We ran DFT-PBEsol on a neutral Pt monovacancy in vacancy-ordered double perovskite cesium hexachloroplatinate (supercell of 36 atoms) and found that its total magnetic moment per cell is 4 μ_B.
We ran WC on a rutile chromium dioxide(001) slab [P4₂/mnm] (5.8 Å thin film) and found that its largest single-site spin moment (m_max) is 2.684 μ_B.
We ran PET-OMat-S (machine-learned potential) on ScCoSn [Fmmm] and found that its cell volume per atom is 18.0 Å^3/atom.
When the (010) surface of MoGeSi [Fdd2] (4.4 Å film) is calculated with DFT-PBEsol, the electronic density of states near the Fermi level (within about 0.2 eV) is 0.845 states/eV per atom.
In experiments on Si3N4 (phase not stated), the mean surface energy is 1.8 J/m² (powder, clean, not oxidised). When the (0001) surface of beta-Si3N4 [P63/m] (7.3 Å film) is calculated with DFT-PBE (remark: doubtful: it includes the strain energy of another functional's geometry), the surface energy per unit area is 2.68 J m⁻².
In experiments on InN (P63mc), the electron affinity is 5.7 eV. We ran DFT-PBEsol on the (10-10) surface of wurtzite InN [P63mc] (12.2 Å film) and found that its E_vac − E_CBM is 4.98 eV.
We ran WC on InBP2 [R3m] (remark: without LO-TO splitting) and found that its highest phonon wavenumber at q = 0 (without LO–TO splitting) is 721 cm⁻¹.
We ran DFT-r2SCAN on WS₃ (tungsten trisulfide) [Pm3̄m] and found that its a-axis lattice constant is 4.658 angstrom.
We ran PET-OMat-S (machine-learned potential) on the neutral Hg self-interstitial in Hg₅In₂Te₈ [I4̄m2] (30-atom supercell, elemental reference states) and found that its E_f is 1.22 eV.
Experiment gives InSe (R3m) a work function of 4.5 eV ((001) face, XPS secondary-electron cutoff). We ran PW91 on a NaCl-type indium monoselenide(110) slab (8.4 Å thin film) and found that its work function is 4.31 eV.
We ran DFT-PBE on a Co dopant on an Ir site in IrPt₃Si₄ [Pm] (1/4 substitution) and found that its substitution energy is 0.37 eV.
When the (11-20) surface of Nb3VN4 [P-6m2] (5.8 Å film) is calculated with DFT-PBE, the electronic density of states near the Fermi level (within about 0.2 eV) is 0.713 states/eV per atom.
When a two-dimensional crystal of Sb₂Te₃ (antimony telluride) [R3̄m] (3L) is calculated with PBE+D3(BJ), the cleavage energy is 0.49 J m⁻².
When a thin film exposing the (110) face of Zr₂PdZn (about 10 Å thick, with cobalt in place of the outermost palladium) is calculated with DFT-PBE, the calculated VBM–CBM gap is 0.00 eV.
As measured, InP (F-43m) has a volume of 25.41 Å³/atom (diffraction). We ran Vashishta (force field) on ZB indium phosphide and found that its cell volume per atom is 25.3 Å^3/atom.
Experimentally, the (110) surface of GaP (F-43m) has an electron affinity of 3.45 eV (single crystal, (110) face, cleaved surface, approximate preliminary value, photoemission). We ran DFT-PBEsol on a zinc-blende gallium phosphide(110) slab (7.7 Å thin film) and found that its E_vac − E_CBM is 4.24 eV.